First-principles data

[HSE06] monoclinic In3AlN3Sb in #8: mean atomic volume = 18 A^3/atom
[r²SCAN] Heusler GdPd2In: mean atomic volume = 20 A^3/atom [experimental value: volume 19.27 Å³/atom (diffraction)]
[r²SCAN+SOC] orthorhombic LaPd2Au2Ag in #44: mean atomic volume = 19 A^3/atom
[HSE06] monoclinic In2B5N4As3 in #8: mean atomic volume = 13 A^3/atom
[LAK] Rh2PdAl3 in P4/mmm: mean atomic volume = 14 A^3/atom
[r²SCAN] Fr2RbH3 in I4/mmm: mean atomic volume = 32 A^3/atom
[r²SCAN] monoclinic ZrTiTa4Mo6 in #12: mean atomic volume = 17 A^3/atom
[MS0] trigonal CsRb2At3 in #164: mean atomic volume = 58 A^3/atom
[HSEsol+SOC] TiNb3B4 in Pmm2: mean atomic volume = 11 A^3/atom
[WC] trigonal In4P2AsSb in #156: mean atomic volume = 29 A^3/atom
[r²SCAN+SOC] tetragonal HfZrZnIn in #139, at 15 GPa: mean atomic volume = 18 A^3/atom
[OFR2] orthorhombic La2Cu3Ge in #25: mean atomic volume = 21 A^3/atom
[PET-OMat-S (machine-learned potential)] w-BN, -3% uniaxial strain along [11-20]: mean atomic volume = 6 A^3/atom [experimental value: unstrained BN (F-43m): volume 5.91 Å³/atom (diffraction)]
[GGA-PBEsol] rhombohedral Na4BaSb2 in #166: mean atomic volume = 31 A^3/atom
[r²SCAN+SOC] rhombohedral Pt4SiP in #166: mean atomic volume = 15 A^3/atom
[HSE06] rhombohedral Mg2Cd3S5 in #166: mean atomic volume = 19 A^3/atom